r²SCAN+D4 gives Ba3InS4Cl [I4/mcm] a formation energy from the elements of -2.13 eV/atom.

BLYP gives Hf$_5$Sn$_3$ [P6$_3$/mcm] a formation energy from the elements of -0.18 eV/atom.

PBE0 predicts that OsO2 [P42/mnm] has a formation energy from the elements of -0.93 eV/atom. In the lab, it shows a formation enthalpy of -70.4 kcal/mol (298 K).

B3LYP gives Sn$_2$P$_2$Se$_6$ [P2$_1$/c] (remark: it relaxed far from the starting structure) a formation energy from the elements of -0.25 eV/atom.

vdW-DF-cx predicts that zircon-type LuPO$_4$ has a formation energy from the elements of -3.09 eV/atom. In the lab, it shows a formation enthalpy of -1956 kJ/mol (powder, 298.15 K, oxide-melt solution calorimetry).

PET-OMat (a learned potential that was trained on PBE), at its own relaxed structure and not DFT's gives B2 IrAl [Pm$\bar{3}$m] a formation energy from the elements of -0.95 eV/atom. When IrAl (Pm-3m) is measured, the formation enthalpy is -185 kJ/mol (give or take 0.018, by direct synthesis calorimetry).

PBE+U gives coulsonite (FeV$_2$O$_4$) a formation energy from the elements of -2.25 eV/atom.

optB86b-vdW gives A15 Nb$_3$Al [Pm$\bar{3}$n] a formation energy from the elements of -0.17 eV/atom. In the lab, it shows a formation enthalpy of -77 kJ/mol, or -0.2 eV/atom (powder, 298 K, Knudsen effusion vapour pressure).

MS2 gives 1T-FeI$_2$ a formation energy from the elements of -0.22 eV/atom. Experiment gives it a formation enthalpy of -113 kJ/mol, or -0.3904 eV/atom (298 K).

HSE06, corrected for spin-orbit coupling predicts that Ca2AlTaO6 [P21/c] has a formation energy from the elements of -3.17 eV/atom.

SCAN gives La$_3$S$_4$ [I$\bar{4}$3d] a formation energy from the elements of -2.47 eV/atom. When it is measured, the formation enthalpy is -401 kcal/mol (298 K).

revPBE+D3 predicts that Zn2SiO4 [R-3] has a formation energy from the elements of -1.94 eV/atom. Experimentally, it has a formation enthalpy of -1584 kJ/mol (willemite, 298 K).

OFR2 predicts that PtTe [R-3m] has a formation energy from the elements of -0.37 eV/atom.

revPBE+D3 predicts that Na$_2$In$_2$SiS$_6$ [Cc] has a formation energy from the elements of -0.90 eV/atom.

optB88-vdW predicts that Ca$_2$CuO$_3$ [Immm] has a formation energy from the elements of -2.47 eV/atom.

r²SCAN, corrected for spin-orbit coupling predicts that MgTe$_2$O$_5$ [Pbcn] has a formation energy from the elements of -1.59 eV/atom.